Calculated properties

When Ga substituting for V in CaV2O6 (C2/m) (1 in 6) is calculated with DFT-PBEsol, the a-axis length is 10.40 angstrom, the unit cell dimension b is 3.639 angstrom, the length of lattice vector c is 7.308 angstrom, the ⟨d<sub>NN</sub>⟩ (dopant site, 5-fold coordination) is 1.892 angstrom and the atomic volume change ΔΩ/Ω<sub>0</sub> is 0.295 %. We ran DFT-r2SCAN on In3AlP4 (R-3m) and found that its a-axis length is 3.806 angstrom, its length of lattice vector c is 37.41 angstrom, its calculated density is 5.257 g/cm3, its ⟨d<sub>NN</sub>⟩ is 2.667 angstrom and its closest atom–atom distance is 2.573 angstrom. When an iodine-on-sulfur substitution (IS) in orthorhombic SiS<sub>2</sub> (Ibam) (1 in 24) is calculated with r2SCAN+D3(BJ), the a-axis length is 5.503 angstrom, the unit cell dimension b is 9.820 angstrom, the length of lattice vector c is 5.567 angstrom, the ⟨d<sub>NN</sub>⟩ (dopant site, 2-fold coordination) is 2.670 angstrom and the atomic volume change ΔΩ/Ω<sub>0</sub> is 3.323 %. We ran DFT-r2SCAN on NbTlBa<sub>2</sub>O<sub>6</sub> (R-3) and found that its a-axis length is 5.971 angstrom and its length of lattice vector c is 14.54 angstrom. When L12 Pd<sub>3</sub>Ti (Pm-3m) is calculated with DFT-r2SCAN, the a-axis length is 3.893 angstrom. Measurements on it find a = 3.82 Å (diffraction). When a platinum-on-nickel substitution (PtNi) in Ni<sub>2</sub>PdSe<sub>2</sub> (C2/m) (1 in 16) is calculated with DFT-r2SCAN, the a-axis length is 11.97 angstrom, the unit cell dimension b is 10.51 angstrom, the length of lattice vector c is 5.687 angstrom, the ⟨d<sub>NN</sub>⟩ (dopant site, 9-fold coordination) is 2.673 angstrom and the atomic volume change ΔΩ/Ω<sub>0</sub> is 1.103 %. We ran DFT-r2SCAN on RuTa<sub>2</sub>Si<sub>2</sub> (C2/m) and found that its a-axis length is 8.574 angstrom, its unit cell dimension b is 8.573 angstrom and its length of lattice vector c is 4.065 angstrom. We ran DFT-r2SCAN on Mo<sub>8</sub>W<sub>3</sub>Nb (Cmmm) and found that its a-axis length is 4.480 angstrom, its unit cell dimension b is 9.482 angstrom and its length of lattice vector c is 8.972 angstrom. We ran DFT-r2SCAN on YCaSeS (R3m) and found that its a-axis length is 4.012 angstrom and its length of lattice vector c is 20.03 angstrom. When Sb substituting for Cd (site 5 of 5) in Cd5Zn5S8Te2 (P1) (1 in 10) is calculated with DFT-r2SCAN, the a-axis length is 4.092 angstrom, the unit cell dimension b is 8.208 angstrom, the length of lattice vector c is 14.74 angstrom, the ⟨d<sub>NN</sub>⟩ (dopant site, 4-fold coordination) is 2.759 angstrom and the atomic volume change ΔΩ/Ω<sub>0</sub> is 0.936 %. We ran DFT-HSE06 on a boron-on-gallium substitution (BGa) (site 1 of 3) in Ga<sub>3</sub>In<sub>3</sub>PSb<sub>5</sub> (Cm) (11.1% B) and found that its a-axis length is 14.41 angstrom, its unit cell dimension b is 4.368 angstrom, its length of lattice vector c is 12.39 angstrom, its ⟨d<sub>NN</sub>⟩ (dopant site, 4-fold coordination) is 2.280 angstrom and its atomic volume change ΔΩ/Ω<sub>0</sub> is -2.627 %. We ran DFT-PBEsol on a nickel-on-cobalt substitution (NiCo) in PtCoMn<sub>6</sub> (P4/mmm) (1 in 4) (remark: doubtful) and found that its a-axis length is 3.577 angstrom, its length of lattice vector c is 7.095 angstrom, its ⟨d<sub>NN</sub>⟩ (dopant site, 12-fold coordination) is 2.486 angstrom and its atomic volume change ΔΩ/Ω<sub>0</sub> is 0.048 %. We ran DFT-PBEsol on an iodine-on-tellurium substitution (ITe) (next to 4 Pb and 2 Sn) in SnPbSTe (P-1) (1 in 8) and found that its a-axis length is 4.323 angstrom, its unit cell dimension b is 7.474 angstrom, its length of lattice vector c is 7.490 angstrom, its ⟨d<sub>NN</sub>⟩ (dopant site, 6-fold coordination) is 3.321 angstrom and its atomic volume change ΔΩ/Ω<sub>0</sub> is 1.119 %. We ran DFT-PBEsol on a nitrogen-on-oxygen substitution (NO) (next to 2 U) in U<sub>3</sub>BaK<sub>4</sub>O<sub>12</sub> (Im-3m) (1 in 24) and found that its a-axis length is 8.795 angstrom, its ⟨d<sub>NN</sub>⟩ (dopant site, 2-fold coordination) is 2.226 angstrom and its atomic volume change ΔΩ/Ω<sub>0</sub> is 0.344 %. We ran DFT-r2SCAN on NiNbSi (Pnma) and found that its a-axis length is 6.212 angstrom, its unit cell dimension b is 3.668 angstrom, its length of lattice vector c is 7.044 angstrom, its calculated density is 7.435 g/cm3, its ⟨d<sub>NN</sub>⟩ is 2.399 angstrom and its closest atom–atom distance is 2.283 angstrom. When an antimony-on-tellurium substitution (SbTe) (site 1 of 6) in Zn<sub>2</sub>HgTe<sub>3</sub> (Cm) (1 in 18) is calculated with DFT-r2SCAN, the a-axis length is 16.49 angstrom, the unit cell dimension b is 4.364 angstrom, the length of lattice vector c is 10.62 angstrom, the ⟨d<sub>NN</sub>⟩ (dopant site, 4-fold coordination) is 2.662 angstrom and the atomic volume change ΔΩ/Ω<sub>0</sub> is -0.308 %. We ran DFT-r2SCAN on a tin-on-arsenic substitution (SnAs) in RuTaBaAs<sub>2</sub> (I-4m2) (1 in 10) and found that its a-axis length is 3.983 angstrom, its length of lattice vector c is 14.33 angstrom, its ⟨d<sub>NN</sub>⟩ (dopant site, 4-fold coordination) is 2.726 angstrom and its atomic volume change ΔΩ/Ω<sub>0</sub> is 1.579 %. We ran DFT-r2SCAN on a nanosheet of Zr<sub>2</sub>HfS<sub>3</sub>Se<sub>3</sub> and found that its a-axis length is 6.473 angstrom and its geometric thickness (center to center of the outermost atoms) is 2.988 angstrom. When Sn<sub>2</sub>TaZrSe<sub>8</sub> (P2/m) is calculated with r2SCAN+D3(BJ), the a-axis length is 9.092 angstrom, the unit cell dimension b is 3.720 angstrom and the length of lattice vector c is 9.148 angstrom. We ran r2SCAN+D3(BJ) on a chlorine-on-sulfur substitution (ClS) (site 2 of 2) in TaHf<sub>2</sub>S<sub>4</sub>Se<sub>2</sub> (P-3m1) (1 in 16) and found that its a-axis length is 3.573 angstrom, its length of lattice vector c is 18.08 angstrom, its ⟨d<sub>NN</sub>⟩ (dopant site, 3-fold coordination) is 2.641 angstrom and its atomic volume change ΔΩ/Ω<sub>0</sub> is -0.097 %. When a silicon-on-carbon substitution (SiC) (next to 6 Nb) in MoNb<sub>2</sub>TaC<sub>2</sub> (P3m1) (1 in 8) is calculated with DFT-r2SCAN, the a-axis length is 3.153 angstrom, the length of lattice vector c is 9.807 angstrom, the ⟨d<sub>NN</sub>⟩ (dopant site, 6-fold coordination) is 2.347 angstrom and the atomic volume change ΔΩ/Ω<sub>0</sub> is 3.403 %. We ran DFT-r2SCAN on Zr5Sn3C (P63/mcm) and found that its a-axis length is 8.479 angstrom and its length of lattice vector c is 5.851 angstrom. Measurements on it find a = 8.427, c = 5.8 Å (diffraction). We ran DFT-r2SCAN on an arsenic-on-titanium substitution (AsTi) in TiS<sub>2</sub> (I4<sub>1</sub>/amd) (1 in 8) and found that its a-axis length is 6.969 angstrom, its length of lattice vector c is 9.836 angstrom, its ⟨d<sub>NN</sub>⟩ (dopant site, 6-fold coordination) is 2.449 angstrom and its atomic volume change ΔΩ/Ω<sub>0</sub> is 1.172 %. When HfRh6Sn (P4/mmm) is calculated with DFT-r2SCAN, the a-axis length is 3.925 angstrom and the length of lattice vector c is 7.829 angstrom. We ran DFT-HSE06 on a gold-on-magnesium substitution (AuMg) (site 1 of 2) in MgS<sub>2</sub>O<sub>7</sub> (P-1) (1 in 4) and found that its a-axis length is 4.896 angstrom, its unit cell dimension b is 7.173 angstrom, its length of lattice vector c is 8.498 angstrom, its ⟨d<sub>NN</sub>⟩ (dopant site, 6-fold coordination) is 2.331 angstrom and its atomic volume change ΔΩ/Ω<sub>0</sub> is 3.489 %. When ordered Y<sub>3</sub>Sc<sub>0.5</sub>Al<sub>0.5</sub>N<sub>4</sub> (P2/m) is calculated with DFT-r2SCAN, the a-axis length is 5.856 angstrom, the unit cell dimension b is 3.362 angstrom and the length of lattice vector c is 11.11 angstrom. We ran DFT-r2SCAN on a zinc-on-indium substitution (ZnIn) in chalcopyrite InAgTe<sub>2</sub> (1 in 8) (remark: doubtful: the k-mesh, or the interpolation on it, may be too coarse) and found that its a-axis length is 6.495 angstrom and its length of lattice vector c is 12.72 angstrom. When La5Si2Sb (Fmmm) is calculated with DFT-PBEsol, the a-axis length is 11.33 angstrom, the unit cell dimension b is 11.35 angstrom and the length of lattice vector c is 14.09 angstrom. When SnZn<sub>3</sub>Y<sub>4</sub> (R-3m) is calculated with DFT-r2SCAN, the a-axis length is 5.096 angstrom, the length of lattice vector c is 25.24 angstrom, the calculated density is 5.884 g/cm3, the ⟨d<sub>NN</sub>⟩ is 3.014 angstrom and the closest atom–atom distance is 2.948 angstrom. When a lead-on-indium substitution (PbIn) (next to 4 P) in ordered In<sub>0.5</sub>Ga<sub>0.5</sub>P<sub>0.75</sub>As<sub>0.25</sub> (Cm) (1 in 8) is calculated with DFT-r2SCAN, the a-axis length is 15.17 angstrom, the unit cell dimension b is 4.055 angstrom, the length of lattice vector c is 7.025 angstrom, the ⟨d<sub>NN</sub>⟩ (dopant site, 4-fold coordination) is 2.678 angstrom and the atomic volume change ΔΩ/Ω<sub>0</sub> is 1.445 %. We ran DFT-r2SCAN on HgLiKF<sub>6</sub> (P312) and found that its a-axis length is 5.369 angstrom and its length of lattice vector c is 5.792 angstrom. When an oxygen-on-nitrogen substitution (ON) (next to 4 Sc and 2 Zr) in ZrSc<sub>3</sub>N<sub>4</sub> (Cmmm) (1 in 16) is calculated with DFT-r2SCAN, the a-axis length is 6.389 angstrom, the unit cell dimension b is 9.021 angstrom, the length of lattice vector c is 3.195 angstrom, the ⟨d<sub>NN</sub>⟩ (dopant site, 6-fold coordination) is 2.299 angstrom and the atomic volume change ΔΩ/Ω<sub>0</sub> is -0.156 %.